## Ba2SrZn (P4/mmm, no. 123)
r2SCAN results
electron-phonon resistivity at 300 K: 51.3 micro-ohm cm

## NbVFe (Imma, no. 74), ε_biax = -2.4% in the (010) plane
PET-OMat-S (machine-learned potential) results
lowest zone-centre optic mode frequency (negative when imaginary): 114.2 cm-1

## Ag3Cu (I4/mmm, no. 139)
r2SCAN results
ΔEf: 0.09 eV/atom

## SrSnCl6 (Fm-3m, no. 225)
GLLB-SC results
remark: doubtful
hole conductivity effective mass (directional harmonic mean): 2.740 m_e

## HfVTi2N4 (Pmmm)
r2SCAN results
ΔEf: -1.72 eV/atom

## D03 Fe3Si, uniaxial [001] strain of -2.4%
LDA results
net magnetic moment μ: 0.98 μB per atom
measured: unstrained Fe3Si (Fm-3m): saturation moment per atom 1.2 μB (saturation magnetization)

## AlVO4 (P2/c)
PET-MAD-S 1.6 (machine-learned potential) results
atomic volume: 9.1 Å3/atom

## Au2ZrP2 (P-3m1, no. 164)
PBEsol results
lowest zone-centre optic mode frequency (negative when imaginary): 57.56 cm-1

## Zn4Al3GaP4O4 (P1, no. 1)
MACE-MPA-0 (machine-learned potential) results
ΔEf: -1.10 eV/atom

## Al4SnSb2Te (I-42m, no. 121)
PBEsol results
ΔEf: -0.09 eV/atom

## Ti4In3 (P6/mmm, no. 191)
LDA results
electronic density of states near the Fermi level (within about 0.2 eV): 0.531 states/eV per atom

## SeAsPO6F2 (P3, no. 143)
SevenNet-l3i5+D3(BJ) (machine-learned potential) results
maximum phonon frequency at Γ (simulation cell): 965.8 cm-1
SeP2O6F2–SeAs2O6F2 mixing energy (P-3 endmembers as reference): -3.023 meV atom⁻¹

## V2B3 (Cmcm, no. 63), uniaxial [100] strain of +2%
PBEsol results
remark: without LO-TO splitting
highest phonon wavenumber at q = 0 (without LO–TO splitting): 951 cm-1

## Y6InBiO2 (Fm-3m, no. 225), uniaxial [110] strain of -0.5%
TASK results
calculated VBM–CBM gap: 0.00 eV

## KNa2P (Pmmn, no. 59)
PBEsol results
atomic volume: 27.5 Å3/atom

## CoAl4As4Se (R3m, no. 160)
PBEsol results
atomic volume: 21.8 Å3/atom

## Sc2Pd2ZnAu (Amm2, no. 38)
PET-MAD-S 1.6 (machine-learned potential) results
shear modulus (VRH average): 39.29 GPa
Young's modulus E in the Hill approximation: 104.8 GPa
isotropic Poisson ratio (VRH): 0.334
speed of sound (longitudinal, polycrystalline): 4.156 km s⁻¹
speed of sound (shear waves, polycrystal): 2.074 km s⁻¹
Debye temperature from elastic wave velocities: 268.8 K

## D022 VPd3 (I4/mmm, no. 139), ε_biax = -2% in the (001) plane
r2SCAN results
atomic volume: 14.2 Å3/atom
measured: unstrained VPd3 (I4/mmm): volume 14.34 Å³/atom (diffraction)

## BaSrMgSb2 (Cmc21)
HISS results
atomic volume: 35.9 Å3/atom

## Ta2Pb (I4/mmm)
LDA results
electronic density of states near the Fermi level (within about 0.2 eV): 0.424 states/eV per atom
mean Fermi velocity ⟨vF⟩: 5.356 10⁵ m/s

## MgMoO4 (I4_1/amd, no. 141)
LDA+U results
remark: doubtful: it includes the strain energy of another functional's geometry
energy relative to the Cmcm phase: 71.53 meV atom⁻¹

## PTaO4 (Cm)
r2SCAN results
ΔEf: -2.25 eV/atom

## ScHfRuCo (F-43m, no. 216)
SOGGA results
atomic volume: 15.4 Å3/atom

## AgCuGa2Se4 (I-42m)
HSEsol results
calculated VBM–CBM gap: 0.71 eV